DFT results

* Ta2NbGe2 [P4/mbm]: PET-OMAD-S (machine-learned potential) (remark: without LO-TO splitting) top zone-centre optical mode 287 cm^-1
* Li3NbS3Te [R3m], +1% biaxial strain in the (0001) plane: GGA-PBEsol (remark: without LO-TO splitting) top zone-centre optical mode 474 cm^-1
* HfSn2S6 [R-3], under 0.5 GPa: PET-OMAD-S+D3(BJ) (machine-learned potential) (remark: without LO-TO splitting) top zone-centre optical mode 332 cm^-1
* MgZnSe2 [R-3m]: GGA-PBEsol (remark: without LO-TO splitting) top zone-centre optical mode 268 cm^-1
* HfV3N4 [I4/mmm]: GFN1-xTB (tight binding) (remark: without LO-TO splitting) top zone-centre optical mode 634 cm^-1
* Mg6Ga3Si2Ge [C2], -2.4% biaxial strain in the (001) plane, other dimensions held: PET-OMAD-S (machine-learned potential) (remark: without LO-TO splitting) top zone-centre optical mode 350 cm^-1
* magnesium silicon arsenide [Pna2_1]: HSE06 (remark: without LO-TO splitting) top zone-centre optical mode 413 cm^-1
* Rh2CuGe [Fm-3m]: PET-OMat-S (machine-learned potential) (remark: without LO-TO splitting) top zone-centre optical mode 221 cm^-1
* antiperovskite Co3InN, using the Co3PdN cell parameters: r²SCAN (remark: without LO-TO splitting) top zone-centre optical mode 575 cm^-1
* RuPt [P4/mmm], on the lattice of CoPt: GGA-PBEsol (remark: without LO-TO splitting) top zone-centre optical mode 271 cm^-1
* Zr2MoAu [Fm-3m]: MACE-MPA-0 (machine-learned potential) (remark: without LO-TO splitting) top zone-centre optical mode 167 cm^-1
* CdPbF6 [R-3], using the MgPbF6 cell parameters: PBEsol+D3 (remark: without LO-TO splitting) top zone-centre optical mode 527 cm^-1
* MgHfIrRh [F-43m]: BEEF-vdW (remark: without LO-TO splitting) top zone-centre optical mode 292 cm^-1
* Ta3V2 [I4/mmm]: HSEsol (remark: without LO-TO splitting) top zone-centre optical mode 235 cm^-1
* CaLaSi2 [Amm2]: PET-OMat-S (machine-learned potential) (remark: without LO-TO splitting) top zone-centre optical mode 337 cm^-1
* MgIr2Ga [P4/mmm]: GGA-PBEsol (remark: without LO-TO splitting) top zone-centre optical mode 356 cm^-1
* LaCu4In [F-43m], biaxial ε_∥ = -1%, (001) plane: GGA-PBEsol (remark: without LO-TO splitting) top zone-centre optical mode 233 cm^-1
* Cs2SnS2O8 [R-3m]: MACE-MPA-0 (machine-learned potential) (remark: without LO-TO splitting) top zone-centre optical mode 1107 cm^-1
* AgSbSn [I4mm]: GGA-PBEsol (remark: without LO-TO splitting) top zone-centre optical mode 109 cm^-1
* InVO4 [F-43m]: GGA-PBEsol (remark: without LO-TO splitting) top zone-centre optical mode 984 cm^-1; vs measured: InVO4 (Cmcm): highest zone-centre phonon 918 cm⁻¹ (Raman)
* wurtzite CdO [P63mc], +4.5% biaxial strain in the (10-10) plane: r²SCAN (remark: without LO-TO splitting) top zone-centre optical mode 444 cm^-1; vs measured: unstrained CdO (rocksalt, Fm-3m): highest zone-centre phonon 262 cm⁻¹ (infrared measurements)
* Pd5Sn7 [I4mm], -4.5% uniaxial strain parallel to [100]: PET-OMat-S (machine-learned potential) (remark: without LO-TO splitting) top zone-centre optical mode 196 cm^-1
* CaYZn2Ge2 [P-3m1], using the CaYCu2Ge2 cell parameters: HSEsol (remark: without LO-TO splitting) top zone-centre optical mode 254 cm^-1
* Ni2CuAl [I4/mmm], biaxial ε_∥ = +1%, (001) plane: r²SCAN (remark: without LO-TO splitting) top zone-centre optical mode 335 cm^-1
* W2Al [I4/mcm]: PET-OMat-S (machine-learned potential) (remark: without LO-TO splitting) top zone-centre optical mode 518 cm^-1
* SrAl2S4 [I422], +1.6% biaxial strain in the (110) plane, other dimensions held: PBEsol+D3(BJ) (remark: without LO-TO splitting) top zone-centre optical mode 508 cm^-1
* YRuO3 [Pnma]: GGA-PBEsol (remark: without LO-TO splitting) top zone-centre optical mode 589 cm^-1
* ZrTiPbS2 [Cmcm]: SevenNet-l3i5 (machine-learned potential) (remark: without LO-TO splitting) top zone-centre optical mode 440 cm^-1
* Sc6WO12 [R-3], +3.6% shear deformation between [1-100] and [0001]: HSE06 (remark: without LO-TO splitting) top zone-centre optical mode 861 cm^-1
* ordered AlP0.5Sb0.5 [C2/m], using the Ga2PSb cell parameters: GGA-PBEsol (remark: without LO-TO splitting) top zone-centre optical mode 304 cm^-1
* 1T-TiTe2 [P-3m1], +0.5% uniaxial strain along [1-100]: LDA (remark: without LO-TO splitting) top zone-centre optical mode 277 cm^-1
* roquesite (copper indium sulfide), under 4.5 GPa: GGA-PBEsol (remark: without LO-TO splitting) top zone-centre optical mode 347 cm^-1; vs measured: CuInS2 (I-42d) at ambient pressure: highest zone-centre phonon 328 cm⁻¹ (infrared spectroscopy)